Compound  Space group  System  Functional  Computed band gap [eV]  experiment
WSSe  P-3m1  +1% biaxial strain in the (0001) plane  GFN1-xTB (tight binding)  0.48  WSSe (P3m1): optical gap = 1.84 eV (film, 1 layer, photoluminescence band centre)
orthorhombic perovskite barium metaplumbate  -  uniaxial [100] strain of +1%, laterally clamped  DFT-PBEsol  0.24  -